Simulation summary

Formula, Symmetry, System, Theory, Remark, Result, observed
TaCu, P4/nmm, -, r2SCAN, -, volume per atom 15.0 Å^3/atom, -
Zn2HfO4, C2/m, -, HSE06, -, computed electronic band gap 4.58 eV, -
Rb2NaBaF6, Fm-3m, -, LAK, doubtful: it includes the strain energy of another functional's geometry, formation enthalpy -2.94 eV/atom, -
OsGa2, I4/mmm, -, r2SCAN, -, "density ρ 12.97 g/cm^3; mean distance to the closest neighbouring atom 2.642 Å; unit-cell edge length a 3.208 Å; lattice parameter c 8.202 Å; ⟨d_NN⟩ (Ga site, 14-fold coordination) 2.822 Å", -
Cd2Zr2Zn, I4/mmm, -, LDA, -, "near-Fermi-level density of states (DOS, window half-width ≈ 0.2 eV) 0.653 states/eV per atom", -
PtNiGeSi, Pmn2_1, -, MACE-MPA-0 (machine-learned potential), -, volume per atom 14.6 Å^3/atom, -
InGaSb2, Pmn2_1, -, r2SCAN, -, volume per atom 31.9 Å^3/atom, -
Li2ZnSnS2Se2, C2, -, MACE-MPA-0 (machine-learned potential), -, volume per atom 23.3 Å^3/atom, -
MoIr, Cmmm, -, HISS+SOC, -, computed electronic band gap 0.00 eV, "MoIr (Pmma): band gap 0 eV (a metal, no gap)"
RbLi2ScSb2, P-3m1, -, HSE03, -, computed electronic band gap 0.84 eV, -
ilmenite-type magnesium metatitanate, -, uniaxial strain ε = -3.6% along [1-100], r2SCAN, -, volume per atom 10.1 Å^3/atom, unstrained MgTiO3 (R-3): volume 10.25 Å³/atom (diffraction)
monoclinic digallium triselenide, -, -, PET-OMAD-S (machine-learned potential), -, bulk modulus K 31 GPa, "bulk modulus 51 GPa (powder, high-pressure X-ray diffraction)"
3R-molybdenum ditelluride, R3m, at a pressure of 1.5 GPa, rev-vdW-DF2, -, computed electronic band gap 0.56 eV, "MoTe2 (2H, P63/mmc) at ambient pressure: band gap 1.0 eV"
CaZrIr2Al, I-4m2, -, SOGGA11, -, volume per atom 20.7 Å^3/atom, -
GaAlTeS, P3m1, (0001) plane strained biaxially by -1.6%, r²SCAN+D3(BJ), -, energy relative to the unstrained structure 5.063 meV atom⁻¹; avg. in-plane stress (+ = tension) -1.967 GPa, -
Mo8CuAg, P-1, -, r2SCAN, -, "near-Fermi-level density of states (DOS, window half-width ≈ 0.4 eV) 0.851 states/eV per atom; highest Γ-point phonon frequency of the simulation cell 241.2 cm-1; mixing enthalpy with respect to I4/m Mo4Ag and I4/m Mo4Cu 11.55 meV atom⁻¹", -
CaZnHgF6, Imm2, -, TM, -, formation enthalpy -2.60 eV/atom, -
chalcopyrite magnesium silicon arsenide, -, -, HSE06, -, computed minimum direct band gap 1.810 eV, optical gap 1.83 eV (at an unstated temperature)
zirconium germanate, Cmmm, -, PBEsol, -, formation enthalpy -2.52 eV/atom, -
KNaZn2P2, P-3m1, -, r2SCAN, -, volume per atom 21.8 Å^3/atom, -
BaCd3Se4, P6_3/mmc, -, MACE-MPA-0 (machine-learned potential), -, wavenumber of the lowest-lying optical phonon at the Brillouin zone centre (negative if imaginary) -39.84 cm-1, -
Sc5GaN6, Pmmm, -, PBEsol, doubtful: the gap is so narrow that the bands may be inverted, electron band mass 0.19 m0, -
BaPtZnIn, R3m, "under uniaxial strain of +1.5% in the [0001] direction, other dimensions fixed", HSE06, -, "near-Fermi-level density of states (DOS, window half-width ≈ 0.2 eV) 0.444 states/eV per atom; average band velocity magnitude at E_F 5.336 10⁵ m/s", -
YBiO2I2, P4mm, (001) plane strained biaxially by +1%, rVV10, without LO-TO splitting, maximum zone-center phonon frequency (no LO-TO splitting) 438 cm-1, -